Calculated properties

We ran PBEsol on In2GaAlN4 (space group P21) (+1.5% shear strain between [100] and [010]) and found that its avg. NN distance rNN is 1.963 Å, its minimum distance from Al to its nearest neighbors is 1.876 Å and its maximum first-shell Al–neighbour separation r_max is 1.954 Å.
In the lab, Fe (Im-3m) shows a volume of 11.64 Å³/atom (10 K, diffraction). When iron (space group Fm-3m) is calculated with r²SCAN (remark: doubtful), the volume is 9.9 Å³/atom.
We ran rev-vdW-DF2 on MoSSe (space group P-6m2) (ε_[11-20] = +1%, uniaxial) and found that its electron effective mass m* is 0.64 m_e.
When Mo3Ta3C4 (space group P3m1) is calculated with r²SCAN, the density of states within about 0.4 eV of the Fermi energy is 0.450 states/eV per atom.
We ran LDA on BiCd2 (space group P6/mmm) and found that its avg. Fermi velocity vF is 8.311 10⁵ m/s.
When AgBiCr2O8 (space group I-4) is calculated with HSE06, the computed direct band gap is 2.338 eV.
We ran LDA (VWN) on collapsed tetragonal Ca122 (space group I4/mmm) (biaxially strained by -2.4% in the (110) plane) and found that its density of states within about 0.2 eV of the Fermi energy is 0.481 states/eV per atom.
When Hf2BiLiO6 (space group I-42m) (at a pressure of 8 GPa) is calculated with PBE (remark: doubtful), the direction-averaged hole mass mh (harmonic mean) is 1.336 m_e.
We ran r²SCAN on Al4PNS3 (space group P-6m2) and found that its formation energy is -0.47 eV atom⁻¹.
We ran r²SCAN on Al3Ga3As5Sb (space group P3m1) and found that its Hill shear modulus is 43.69 GPa, its VRH Young's modulus is 108.5 GPa, its elastic stiffness c11 is 135.8 GPa, its elastic stiffness c12 is 41.27 GPa and its elastic stiffness c13 is 32.82 GPa.
We ran CHGNet 0.3.0 (machine-learned potential) on Mg2CrMoO8 (space group Amm2) and found that its volume is 13.4 Å³/atom.
We ran PBE on strontium magnesium fluoride (space group Pmn21) and found that its direction-averaged hole mass mh (harmonic mean) is 2.323 m_e.
Experiment gives In0.5Ga0.5N (alloy, wurtzite, P63mc) a band gap of 1.75 eV (film, 295 K, optical absorption). We ran GW (G0W0 from PBE) on GaInN2 (space group P63mc) and found that its computed direct band gap is 0.832 eV.
When a 2D form of SnSSe (-0.75% in-plane uniaxial strain perpendicular to the shortest lattice vector) is calculated with PBE, the computed band-gap energy is 0.89 eV.
We ran EAM (force field) on FeNi3 (space group R-3m) (biaxially strained by -1% in the (0001) plane) and found that its energy relative to the unstrained structure is 2.599 meV/atom and its mean in-plane normal stress in the tension-positive convention is -3.883 GPa.
When Hg2Ti3Zr3 (space group R32) is calculated with LDA, the lowest optical phonon frequency at Γ (imaginary shown as negative) is 86.58 cm-1.
When a 2D form of Sn3VS8 (in-plane εxx = εyy = +0.75%) is calculated with PBEsol, the avg. NN distance rNN is 2.465 Å, the thickness between the outermost atoms is 2.963 Å, the minimum distance from Sn to its nearest neighbors is 2.559 Å and the maximum first-shell Sn–neighbour separation r_max is 2.575 Å.
When MoW3O12 (space group P4) is calculated with LAK (remark: doubtful: it includes the strain energy of another functional's geometry), the formation energy is -2.32 eV atom⁻¹.
Measurements on OsSe2 (Pa-3) find a volume of 17.52 Å³/atom (diffraction). When osmium diselenide (space group Pnnm) is calculated with SevenNet-l3i5+D3(BJ) (machine-learned potential), the volume is 18.3 Å³/atom.
Experimentally, Zn2SrGe2 (I4/mmm) at ambient pressure has a band gap of 0 eV (metallic, no gap). When Zn2SrGe2 (space group I4/mmm) (at a pressure of 0.5 GPa) is calculated with r²SCAN, the computed band-gap energy is 0.00 eV.
When SnSi3C2Ge2 (space group Pmm2) (ε_[010] = +1.5%, uniaxial) is calculated with PBEsol, the density of states within about 0.2 eV of the Fermi energy is 0.221 states/eV per atom, the energy relative to the unstrained structure is 1.598 meV/atom and the axial stress under uniaxial loading (tensile positive) is 2.073 GPa.
When silicon-XII is calculated with PBEsol, the total energy per atom referenced to the hexagonal diamond (lonsdaleite) phase is 106.2 meV/atom.
We ran WC on InPdLi2 (space group F-43m) and found that its volume is 16.1 Å³/atom.
When Ru3ZrC (space group Pm-3m) (at a pressure of 2 GPa) is calculated with PBE+rVV10L, the density of states within about 0.2 eV of the Fermi energy is 0.302 states/eV per atom.